First-principles data

Mg3Lu2Sc (P-3m1); PBEsol; incompressibility: 49 GPa
CaAl2Si2-type BaMg2As2; HSE06@PBE; calculated band gap: 1.7 eV
TiNiGe half-Heusler, at 12 GPa; PBEsol; lattice parameter a: 5.472 angstrom; crystallographic density Dx: 7.263 g/cm³; mean nearest-neighbor separation: 2.370 angstrom; minimum distance from Ge to its nearest neighbors: 2.370 angstrom; distance from germanium to the furthest atom in its first coordination sphere: 2.370 angstrom; volume change: -6.275 %; vs experiment: TiNiGe (NiTiSi type, Pnma) at ambient pressure: density 7.11 g/cm³ (293 K, X-ray density, X-ray diffraction)
tetragonal NbMo3 (P4/mmm); PET-OMat-S (machine-learned potential); VRH shear modulus G: 91.03 GPa; Hill-averaged Young's modulus: 241.3 GPa; C11: 347.0 GPa; C12: 199.7 GPa; C13: 145.5 GPa; C33: 400.0 GPa
orthorhombic Ta3VC4 (Cmmm), on the lattice of Ta3NbC4; PBEsol; density of electronic states g(E) within roughly 0.2 eV on either side of the Fermi level: 0.389 states/eV per atom
KF (Fm-3m); PBE; calculated band gap: 6.0 eV; vs experiment: band gap 11.0 eV
hexagonal KSnP (P6_3mc); PBEsol; incompressibility: 31 GPa
cubic ZrN; PBEsol; density of electronic states g(E) within roughly 0.2 eV on either side of the Fermi level: 0.326 states/eV per atom; average electron speed at the Fermi level: 10.38 10⁵ m/s; intraband plasma frequency ωp (isotropic average): 8.926 eV; product of resistivity and electron mean free path, averaged over directions: 6.541 10⁻¹⁶ Ω m²; vs experiment: ZrN (Fm-3m): plasma energy 8.08 eV (film, Drude-Lorentz fit to a published dielectric function)
trigonal NbTa2 (P-3m1); PET-OMAD-S (machine-learned potential); incompressibility: 167 GPa
SnGeSi4 (I-4m2); LDA; incompressibility: 82 GPa
zinc-blende CdTe (F-43m), +1.5% biaxial strain in the (001) plane; PBEsol (remark: without LO-TO splitting); top zone-centre optical mode: 140 cm^-1; vs experiment: unstrained CdTe (F-43m): highest zone-centre phonon 141 cm⁻¹ (Raman scattering)
δ-TiH2; CHGNet 0.3.0 (machine-learned potential) (remark: without LO-TO splitting); top zone-centre optical mode: 749 cm^-1
wurtzite AlN (P63mc), -2% biaxial strain in the (0001) plane; PBEsol; lattice parameter a: 3.058 angstrom; lattice parameter c: 5.055 angstrom; crystallographic density Dx: 3.324 g/cm³; mean nearest-neighbor separation: 1.874 angstrom; minimum distance from Al to its nearest neighbors: 1.874 angstrom; distance from aluminum to the furthest atom in its first coordination sphere: 1.900 angstrom; vs experiment: unstrained AlN (P63mc): a = 3.112, c = 4.98 Å, density 3.23 g/cm³ (298 K)
trigonal InAlP2 (P3m1), -1.6% biaxial strain in the (0001) plane; MACE-MPA-0 (machine-learned potential); cell volume per atom: 23 A^3/atom
Lu (P63/mmc); r2SCAN; phonon-induced electrical resistivity parallel to the basal plane at 300 K: 73.02 micro-ohm cm; c-axis ρe-ph at 300 K: 32.06 micro-ohm cm; electron-phonon coupling constant λ: 0.656; electron mean free path (EMFP) at 300 K: 2.278 nm; vs experiment: resistivity 76.6 μΩ cm (in the basal plane, 295 K, handbook value), resistivity 34.7 μΩ cm (along c, 295 K, handbook value), electron–phonon coupling constant 0.31
trigonal RuIrAlCu (P3m1); PBEsol; density of electronic states g(E) within roughly 0.2 eV on either side of the Fermi level: 0.648 states/eV per atom; average electron speed at the Fermi level: 3.761 10⁵ m/s; VRH shear modulus G: 109.6 GPa; Hill-averaged Young's modulus: 282.8 GPa; C11: 393.4 GPa; C12: 143.0 GPa